Simulation summary

formula; symmetry; case; method; remark; result; expt.
iron digermanide; I4/mcm; (101) surface plane, t_film = 7.5 Å; PBEsol; not the ground state; "DOS within ~0.2 eV of EF 0.603 states/eV per atom; spin polarization near the Fermi level -36.38 %; largest single-site spin moment (m_max) 1.445 Bohr magnetons"; -
Li7Sn2; Cmmm; neutral antisite Li on the Sn sublattice (Li_{Sn}) (next to 13 Li and 1 Sn), lithium-rich, 36 atoms/cell; LAK; doubtful: it includes the strain energy of another functional's geometry; formation energy E_f -0.05 eV; -
SnPbSe2; P4/mmm; neutral vacancy on the Se sublattice (V_{Se}) (next to 2 Pb and 4 Sn), relative to the pure elements, supercell of 32 atoms; LDA; doubtful: it includes the strain energy of another functional's geometry; formation energy E_f 2.42 eV; -
strontium zinc oxide; Pnma; -; PET-OMat-S+D3(BJ) (machine-learned potential); -; average volume per atom 13.9 Å^3/atom; volume = 13.90 Å³/atom (diffraction)
ordered HfSn0.5Si0.5O4; I-4m2; -; PBE; -; "lattice parameter a 6.747 Å; lattice parameter c 6.417 Å"; -
ordered Sn0.1Ge0.7Si0.2; R3m; -; LDA; doubtful: it includes the strain energy of another functional's geometry; enthalpy of formation 0.05 eV atom⁻¹; -
Fe2Co; -; (010)-oriented film, ~8 Å slab cut parallel to {110} of the cubic parent structure, with Mn occupying the outermost Fe sites; r²SCAN; -; magnetic moment 2.73 μB/atom; -
SnBiSbTe4; R3m; sheet, 2 layers; HSE06; -; calculated bandgap energy 0.69 eV; -
InAl2PAs2; Imm2; (100) surface plane, t_film = 8.2 Å; PBE; -; E_surf 0.64 J m⁻²; -
ordered Al0.75Ga0.25P; P-43m; -; PBEsol; -; "mass per unit volume 2.796 g cm⁻³; mean NN distance 2.365 Å; lattice parameter a 5.463 Å; average distance between Ga and its 4 nearest neighbours 2.364 Å; average distance between Al and its 4 nearest neighbours 2.366 Å"; -
chalcopyrite copper indium telluride; -; Zn-for-In substitution (Zn_{In}), substituted fraction x = 1/8; PBE; -; "lattice parameter a 6.247 Å; lattice parameter c 12.61 Å; average distance from the dopant site to its 4 nearest neighbors 2.700 Å; change in cell volume per atom -1.771 %"; -
rutile germanium dioxide; -; (001) surface plane, t_film = 4.4 Å; PBE+D3(BJ); -; calculated bandgap energy 0.57 eV; bulk GeO2 (rutile, P42/mnm): band gap = 4.68 eV